First-principles data

Pt incorporated on the In sublattice (Pt(In)) in NaCl-type InAs (1 of 16 replaced) was studied in DFT-LDA (remark: doubtful: it includes the strain energy of another functional's geometry), where its energy of substitution equals -0.6 eV. orthorhombic Y3NbO7 (C222_1) was studied in DFT (r2SCAN), where its calculated E_gap equals 3.3 eV. orthorhombic PbZn2CdSSe3 (Pmm2) was studied in DFT (r2SCAN), where its V/N equals 27 Å³/atom. Within hybrid DFT (HSE06), the (1 0 0) facet of tetragonal Rh3Cu (I4/mmm) (film thickness 9.3 Å) is found to have a workfunction of 5.0 eV. Within DFT (PBEsol), BaGaSbF (P4/nmm) is found to have a heat of formation of -1.8 eV per atom. orthorhombic HfPtSi (Pnma) was studied in DFT (r2SCAN), where its lattice parameter a equals 6.572 Å, its length of lattice vector b equals 3.881 Å and its unit-cell parameter c equals 7.528 Å. Experimentally, HfPtSi (Pnma) has a = 6.55, b = 3.881, c = 7.505 Å (quoted from experiment, on the paper's own axes). A neutral Ta vacancy defect (v(Ta)) (site 1 of 2) in monoclinic Ta3RuSe8 (Cm) (24-atom simulation cell) was studied in r²SCAN+rVV10, where its mean radial shift ⟨Δr⟩ of the defect's first neighbours (negative if inward) equals -0.117 Å and its displacement d_max of the most displaced host atom equals 0.443 Å. The (001) surface of K2IrBr6 (C2/m) (17.8 Å film) was studied in TM, where its electronic density of states near the Fermi level (within about 0.2 eV) equals 0.677 states/eV per atom, its spin polarization P close to the Fermi level equals -74.97 % and its maximum spin magnetic moment on a single atom equals 0.587 Bohr magnetons. The (3 1 1) facet of cubic Au (Im-3m) (film thickness 3.4 Å) was studied in HISS, where its workfunction equals 5.2 eV. In the lab, Au (Fm-3m) shows a work function of 5.31 eV (photoelectric). Within HISS+SOC, an atomically thin sheet of orthorhombic MoSSe (Pnnm) (1-layer-thick film) is found to have an electron band mass of 0.36 m_e. Within DFT (r2SCAN), Ir incorporated on the Sn sublattice (Ir(Sn)) in rhombohedral CaSnO3 (R-3) (1 of 8 replaced) (remark: doubtful: the run may have ended in a false, metastable or unconverged electronic or spin state) is found to have a ⟨d⟩ from the doped site to its 6 NNs of 2.032 Å. Ge incorporated on the C sublattice (Ge(C)) in monoclinic CdC2O4 (P2_1/c) (1 of 8 replaced) was studied in DFT (PBEsol), where its energy of substitution equals 0.9 eV. Within DFT (r2SCAN), N substituting for C (site 7 of 8) in W2MoSi5C8 (R3m) (3.12% N) is found to have an electronic density of states near the Fermi level (within about 0.4 eV) of 0.324 states/eV per atom. Within DFT (r2SCAN), the (11-20) facet of rhombohedral Ga4N3P (R3m) (film thickness 6.7 Å) is found to have an avg. NN distance rNN of 1.941 Å, a slab thickness d between the centres of the outermost atoms of 6.441 Å and a closest atom–atom distance of 1.851 Å. Within DFT (PBEsol), the (1 0 1) facet of tetragonal V2Pt3Zn (P4/mmm) (film thickness 10.6 Å) is found to have a workfunction of 4.5 eV. The (0 0 1) facet of monoclinic Al2Ge2O7 (C2/c) (film thickness 13.7 Å) was studied in DFT (PBEsol), where its electron affinity χ equals 4.7 eV. The (0 1 0) facet of orthorhombic LiO3 (Imm2) (film thickness 5.0 Å) was studied in hybrid DFT (HSE06), where its calculated E_gap equals 0.0 eV. A neutral Ag-on-Ca antisite in Ca3Ag3As2Sb (P31m) (27-atom cell) was studied in hybrid DFT (HSE06), where its calculated ε(lowest unoccupied) − ε(highest occupied) equals 0.000 eV. A neutral Ta vacancy defect (v(Ta)) in orthorhombic TaFeAs (Pnma) (24-atom simulation cell) was studied in DFT (r2SCAN), where its mean radial shift ⟨Δr⟩ of the defect's first neighbours (negative if inward) equals -0.045 Å and its displacement d_max of the most displaced host atom equals 0.289 Å. The (0 1 0) facet of orthorhombic SrMg2O3 (Immm) (film thickness 6.2 Å) was studied in hybrid DFT (HSE06), where its avg. NN distance rNN equals 2.094 Å, its slab thickness d between the centres of the outermost atoms equals 4.288 Å and its closest atom–atom distance equals 1.959 Å. Within DFT (PBEsol), the (11-20) surface of YRhAl4Ge2 (R-3m) (6.1 Å film) is found to have a workfunction of 4.3 eV. NbTi2Te2Se4 (C2/m) was studied in hybrid DFT (HSE06), where its calculated E_gap equals 0.0 eV. C substituting for B in Zr2B (R-3m) (1 in 8) was studied in PET-OMAD-S (machine-learned potential), where its energy of substitution equals 1.2 eV. N incorporated on the Se sublattice (N(Se)) (site 2 of 3) in monoclinic Y6AsSe5 (C2/m) (1 of 15 replaced) was studied in DFT (r2SCAN), where its energy of substitution equals 0.7 eV.